Crystal, Space group, System, Method, Remark, Result, expt.
SrTeO4, "I41/a, #88", -, HSEsol, -, calculated largest Eg near the Fermi energy 4.183 eV; calculated electronic gap between occupied and empty levels 4.183 eV, -
AgCu2PS4, "Pmn21, #31", "Br incorporated on the S sublattice (site 1 of 3), sublattice concentration 1/16", HSE06, -, calculated largest Eg near the Fermi energy 1.041 eV; calculated electronic gap between occupied and empty levels 0.847 eV; total spin moment per cell 1 μ_B; largest local spin magnetic moment μ_spin 0.218 μ_B, -
AgCNS, "Pnnm, #58", "Cd incorporated on the Ag sublattice, sublattice concentration 1/8", GW (G0W0 from r2SCAN), doubtful, calculated largest Eg near the Fermi energy 1.432 eV, "AgCNS (C2/c): band gap = 3.4 eV (powder, nanostructure, diffuse reflectance)"
LiSrP, "P63/mmc, #194", -, r2SCAN, -, calculated largest Eg near the Fermi energy 1.744 eV; calculated electronic gap between occupied and empty levels 1.744 eV, -
SrNb2V2O11, Cm, -, LDA+U, -, calculated largest Eg near the Fermi energy 2.274 eV; calculated electronic gap between occupied and empty levels 2.274 eV, "band gap = 2.01 eV (powder, UV-vis diffuse reflectance)"
NaZnSeH, "R-3m, #166", "Au incorporated on the Zn sublattice, sublattice concentration 1/8", MS1, -, calculated largest Eg near the Fermi energy 1.996 eV; calculated electronic gap between occupied and empty levels 0.000 eV, -
ThP2S6, P42/m, "neutral S vacancy (2-fold site), 36-atom cell", HSE06, -, calculated largest Eg near the Fermi energy 3.090 eV; calculated electronic gap between occupied and empty levels 3.090 eV, -
Cd3Zn4SSe6, "Cm, #8", "Al incorporated on the Zn sublattice (site 3 of 4), sublattice concentration 1/12", SOGGA, -, calculated largest Eg near the Fermi energy 0.717 eV; calculated electronic gap between occupied and empty levels 0.000 eV, -